Simulation summary

TaReS2Se2 in No. 187 by DFT-PBE => N(E) within ~0.2 eV of EF 0.674 states/eV per atom, spin polarization P close to the Fermi level 22.29 %, largest single-site spin moment (m_max) 0.348 μB
CdHgSe2 in R3m by PBE+D3(BJ) => atomic volume 29.1 Å³/atom
PdFe5 in No. 187 by EAM (force field) (remark: without LO-TO splitting) => maximum zone-center phonon frequency (no LO-TO splitting) 251 cm^-1
bismuth chromite in No. 99 by DFT-PBE (remark: not the ground state) => ρ 8.297 g/cm^3, average nearest-neighbor distance 2.023 Å, lattice constant a 3.869 Å, c-axis lattice parameter 4.131 Å, mean bond length between the Cr site and its 5 nearest neighbours 1.948 Å [lab value: BiCrO3 (perovskite, C2/c): density = 8.715 g/cm³ (from unit-cell volume)]
Li4NiPdAs4 in C2/m, -0.5% biaxial strain in the (001) plane by PET-OMAD-S (machine-learned potential) => atomic volume 17.0 Å³/atom
LaGdO2S in No. 156 by DFT-PBE => net spin moment 1.40 μB/atom
cubic lead titanium oxide by DFT-PBEsol => lowest zone-center optical phonon frequency (negative if imaginary) -147.0 cm^-1, ε∞ (isotropic average) 8.634, mean long-wavelength refractive index 2.938, ne − no 0.000 [lab value: PbTiO3 (P4mm): electronic permittivity = 7 (300 K), refractive index = 2.668 (ceramic, at 633 nm, 300 K, ellipsometry)]
HfNb2N3 in No. 123 by DFT-PBEsol => atomic volume 10.8 Å³/atom
SiGe in Cm by DFT-PBEsol => atomic volume 21.4 Å³/atom
hafnium germanate in No. 115 by AM05 => calculated minimum direct energy gap 0.963 eV
GeSiP2 in No. 156 by PBE+D3(BJ) => lowest zone-center optical phonon frequency (negative if imaginary) 78.53 cm^-1
InBAsP in No. 31, biaxially strained by -0.8% in the (001) plane by DFT-PBEsol => atomic volume 18.5 Å³/atom
rock salt calcium sulphide by DFT-r2SCAN => lattice constant a 5.704 Å, ρ 2.582 g/cm^3, average nearest-neighbor distance 2.852 Å, d_min(S–first shell) 2.852 Å, first-shell S bond distance (max.) 2.852 Å [lab value: a = 5.697 Å, density = 2.59 g/cm³ (oldhamite, calculated from X-ray cell)]
germanium(II) sulfide, free-standing 2D crystal, biaxial in-plane strain ε = +2.4% by DFT (LDA) => conduction-band effective mass 0.53 m_0
Ga4PAs2Sb in No. 38, under uniaxial strain of +1% in the [010] direction by GFN1-xTB (tight binding) => energy relative to the unstrained structure 0.608 meV atom⁻¹, uniaxial stress (tension positive) 0.774 GPa
HfSi2Ge3 in No. 8 by DFT-r2SCAN => formation energy per atom 0.15 eV/atom
Al2AsN in No. 8 by DFT-PBEsol => atomic volume 15.6 Å³/atom
InAl2P2As in No. 156, +2.25% [1-100]/[11-20] shear strain by GW (G0W0 from PBE) => calculated minimum direct energy gap 1.302 eV
MnP-type nickel monosilicide in No. 62 by DFT-PBEsol => lattice constant a 5.139 Å, lattice constant b 3.316 Å, c-axis lattice parameter 5.549 Å, ρ 6.096 g/cm^3, average nearest-neighbor distance 2.266 Å, d_min(Ni–first shell) 2.266 Å [lab value: a = 5.182, b = 3.334, c = 5.619 Å (powder X-ray diffraction, on the paper's own axes), density = 5.86 g/cm³ (B31 (MnP type))]
NbBSi2 in R3m by PET-OMat-S (machine-learned potential) (remark: doubtful: it relaxed to a cell whose proportions differ from the given one's by over 8%; without LO-TO splitting) => maximum zone-center phonon frequency (no LO-TO splitting) 575 cm^-1
ZnGe2HfO5 in P3m1 by rVV10 => atomic volume 15.2 Å³/atom
PdSeS in No. 14, under uniaxial strain of -1% in the [001] direction by rev-vdW-DF2 => first-shell S bond distance (max.) 2.366 Å, mean strain normal to the load axis 0.817 %
In6N5P in No. 156, biaxially strained by -0.8% in the (0001) plane by DFT (LDA) => N(E) within ~0.4 eV of EF 0.070 states/eV per atom
iron palladium in No. 194, biaxially strained by +1% in the (0001) plane by MEAM (force field) => atomic volume 13.8 Å³/atom
LuOs3B2 in P6/mmm, +0.8% biaxial strain in the (10-10) plane by DFT-PBE => N(E) within ~0.2 eV of EF 0.530 states/eV per atom, energy relative to the unstrained structure 2.294 meV atom⁻¹, mean in-plane stress (negative in compression) 3.311 GPa
MgZnO2 in No. 156, biaxially strained by +3% in the (0001) plane by DFT-r2SCAN => atomic volume 12.0 Å³/atom
TiSnSe4 in No. 156, under 1.5 GPa pressure by PBE+D3(BJ) => lattice constant a 3.652 Å, c-axis lattice parameter 11.68 Å, ρ 5.941 g/cm^3, average nearest-neighbor distance 2.623 Å
SiAl7 in No. 123 by DFT-PBE => N(E) within ~0.2 eV of EF 0.375 states/eV per atom
Au2CoSn in No. 12, under 0.5 GPa pressure by DFT-PBEsol => atomic volume 17.2 Å³/atom
V3S4Se2 in No. 164, under uniaxial strain of +0.5% in the [11-20] direction by PBE+D3(BJ) (remark: doubtful) => N(E) within ~0.2 eV of EF 0.654 states/eV per atom
InAl4As4Sb in No. 44 by MACE-MPA-0 (machine-learned potential) => isotropic shear modulus μ (Hill approximation) 28.15 GPa, Young's modulus (Voigt–Reuss–Hill average) 73.91 GPa, polycrystalline Poisson's ratio ν (Hill average) 0.313, hardness (Vickers, empirical estimate) 4.251 GPa, longitudinal sound velocity vl (polycrystalline) 4.982 km s⁻¹, isotropic aggregate VS 2.600 km s⁻¹
InGaAlAs3 in No. 156 by SevenNet-l3i5 (machine-learned potential) => lowest zone-center optical phonon frequency (negative if imaginary) 49.01 cm^-1